Simulation summary

formula, symmetry, system, method, remark, result, expt.
Ni1 Ru1 Si2, P21, "[010] axis strained by +2%, remaining dimensions unchanged", hybrid DFT (HSE06), doubtful: the gap is so narrow that the bands may be crossed or inverted, calculated min. direct gap 0.449 eV, -
Zn3P2, Ia-3, at 15 GPa, HSE06@PBE, -, calculated band gap 0.9 eV, "Zn3P2 (tetragonal, P42/nmc) at ambient pressure: band gap 1.5 eV (direct)"
S5 Te1 Zn6, Cm, uniaxial strain ∥ [100]: +2%, DFT (PBE), -, hole effective mass (harmonic mean over directions) 0.312 m₀; E_strained − E_unstrained 2.121 meV atom⁻¹; applied uniaxial stress (σ > 0 for tension) 1.645 GPa, -
Nb1 Si8 Ti2 V1, C222, "+4.5% shear, axes [010] and [100]", DFT (PBEsol), -, mean nearest-neighbour (NN) spacing 2.495 Å; shortest Ti–neighbor distance in the first coordination shell 2.520 Å; distance from titanium to the furthest atom in its first coordination sphere 2.781 Å, -
Nb3 O8 Zr1, Cmmm, -, PW91, doubtful: it includes the strain energy of another functional's geometry, formation enthalpy -2.8 eV per atom, -
HoMn12B6, R-3m, -, DFT (PBE), -, volume per atom 10 Å³ per atom, -
NaTl-type LiGa, -, -, PET-MAD-S 1.6 (machine-learned potential), -, K0 48 GPa, -
Ge3 Pb1, Cmcm, -, PET-OMat-S (machine-learned potential), without LO-TO splitting, highest optical phonon frequency at Γ 240 cm⁻¹, -
Mg3InGaO6, R3m, -3% uniaxial strain along [0001], DFT (PBEsol), -, lattice constant a 3.358 Å; unit cell dimension c 39.42 Å; calculated density 4.575 g cm⁻³; mean nearest-neighbour (NN) spacing 1.950 Å; shortest O–neighbor distance in the first coordination shell 1.893 Å; distance from oxygen to the furthest atom in its first coordination sphere 2.191 Å, -
rock-salt RbCl, Fm-3m, -, DFT (PBE), without LO-TO splitting, highest optical phonon frequency at Γ 103 cm⁻¹, "RbCl (Fm-3m): highest zone-centre phonon 118 cm⁻¹ (film, far-infrared transmission)"
Si-III, -, -, WC, -, K0 91 GPa, "bulk modulus 117 GPa (Si-III (bc8), pressure derivative fixed at 5, compression)"
Bi1 Li1 O3, R-3c, at 2.5 GPa, PBE0@PBE, -, calculated min. direct gap 2.639 eV, Bi1 Li1 O3 (Pccn) at ambient pressure: optical gap 1.7 eV (diffuse reflectance)
As2 Ga1 In1, P3m1, -, DFT (PBE), -, calculated density 5.199 g cm⁻³; mean nearest-neighbour (NN) spacing 2.543 Å; lattice constant a 4.211 Å; unit cell dimension c 6.955 Å; average As-site bond length (4 nearest neighbors) 2.590 Å, -
Ag1 Mo1, Cmmm, "biaxially strained by +2.4% in the (010) plane, cell otherwise fixed", LAK, -, average DOS within approximately ±0.2 eV of the Fermi level 0.768 states/eV per atom; Fermi-surface average of vF 5.247 10⁵ m/s, -
Nb1 Si2 Ti1, Immm, "(001) biaxial strain, ε = +0.5%", optB86b-vdW, -, average DOS within approximately ±0.2 eV of the Fermi level 0.475 states/eV per atom; Fermi-surface average of vF 5.459 10⁵ m/s, -
Co1 Fe1 Ni1, P3m1, uniaxial strain ∥ [0001]: +1%, MEAM (force field), -, E_strained − E_unstrained 0.893 meV atom⁻¹; applied uniaxial stress (σ > 0 for tension) 2.539 GPa, -
3R-MoSe2, R3m, -1.5% biaxial strain in the (0001) plane, PBE+D3(BJ), -, calculated band gap 0.8 eV, "MoSe2 (R3m): optical gap 1.54 eV (nanostructure, 1 layer, photoluminescence)"
Mo1 S4 W1, P-6m2, "(0001) biaxial strain, ε = +1.6%", GLLB-SC, -, conduction-band effective mass 0.62 m₀, -
La1 Nb1 O6 Pb2, Pmm2, -, DFT (PBEsol), -, calculated min. direct gap 1.986 eV, -
Ni1 Si2 Zr1, Pmc21, -, MACE-MPA-0 (machine-learned potential), -, Hill-averaged shear modulus GH 63.32 GPa; Young's modulus (Voigt–Reuss–Hill average) 164.5 GPa; Voigt-Reuss-Hill Poisson ratio ν_VRH 0.299; polycrystalline longitudinal sound velocity 6.216 km s⁻¹; aggregate shear-wave velocity VS 3.328 km s⁻¹; ΘD (elastic) 449.1 K, -
Mo4 S6 Se1 Te1, Pm, at 4 GPa, GLLB-SC, -, conduction-band effective mass 0.67 m₀, -
N2 Sr1 Zn2, P2/m, uniaxial strain ∥ [100]: -1.6%, rev-vdW-DF2, -, average DOS within approximately ±0.2 eV of the Fermi level 0.208 states/eV per atom; E_strained − E_unstrained 0.963 meV atom⁻¹; applied uniaxial stress (σ > 0 for tension) -1.499 GPa, -
Cd1 Hf1 O3, R3c, cell parameters taken from ZnHfO3, DFT (PBEsol), -, lowest optical phonon frequency at Γ (imaginary shown as negative) 95.92 cm⁻¹; mean electronic dielectric constant ε∞ 4.859; mean long-wavelength refractive index 2.204; double refraction (ne − no) -0.014, -
Ge1 Sb2 Te4, -, nanosheet, hybrid DFT (HSE06), -, IP 5.1 eV, -
SiGe, P63/mmc, -, DFT (r2SCAN), doubtful: it includes the strain energy of another functional's geometry, total-energy difference E − E_P63mc 435.4 meV atom⁻¹, -
Ca3VO4, Pm-3m, -, DFT (PBEsol), doubtful, conduction-band effective mass 1.59 m₀, -
TiCoGa5, P4/mmm, at 3 GPa, CHGNet 0.3.0 (machine-learned potential), -, volume per atom 15 Å³ per atom, -
V4Co7Ge6, Im-3m, -, DFT (LDA), -, lowest optical phonon frequency at Γ (imaginary shown as negative) 20.19 cm⁻¹, -
Al2 Ga1 In1 P4, Cm, -, DFT (r2SCAN), -, formation enthalpy -0.6 eV per atom, -
PtNiAl2, Pmn21, -, DFT (PBE), -, volume per atom 14 Å³ per atom, -
Al3 As2 P1, P3m1, "biaxially strained by +1% in the (0001) plane, cell otherwise fixed", mBJ, -, calculated band gap 2.2 eV, -
S2 W1, -, "nanosheet, in-plane strain: +2%, biaxial", GFN1-xTB (tight binding), -, E_strained − E_unstrained 9.964 meV atom⁻¹; average in-plane stress (tensile positive) 2.585 N/m, -